MgZnSe2 [P63mc], at 2 GPa by DFT (LDA) -> volume per atom 22.8 Å^3/atom
SnGeS2 [#166] by PET-MAD-S 1.6 (machine-learned potential) -> volume per atom 22.3 Å^3/atom
IrIn [#221], (001) in-plane biaxial strain of +2% by DFT-PBE -> volume per atom 17.4 Å^3/atom
Hf2Zr3VN6 [C2] by DFT-PBEsol -> volume per atom 11.2 Å^3/atom
Cu2GaAlO4 [#12], (001) in-plane biaxial strain of -1% by PET-OMat-S (machine-learned potential) -> volume per atom 10.7 Å^3/atom
Co2Pd3Si10 [#139], (001) in-plane biaxial strain of +0.8% by vdW-DF -> volume per atom 15.9 Å^3/atom
MgZnO2 [#156], +2% strain applied along the [0001] axis by rigid-ion Morse (force field) -> volume per atom 11.9 Å^3/atom
PbHfO3 [Amm2], -1.2% biaxial strain in the (100) plane by MACE-MPA-0 (machine-learned potential) -> volume per atom 14.4 Å^3/atom [measured: unstrained PbHfO3 (Pbam): volume = 14.12 Å³/atom (diffraction)]
Au5Pd3Sn8 [#164] by DFT-r2SCAN -> volume per atom 21.7 Å^3/atom
LaBiSc2O6 [P3m1], at 5 GPa by DFT-PBE -> volume per atom 13.4 Å^3/atom
PbSn3O4H6 [#225], at 12 GPa by DFT (LDA) -> volume per atom 9.7 Å^3/atom
Zn2SeTe [#156] by DFT-PBEsol -> volume per atom 25.2 Å^3/atom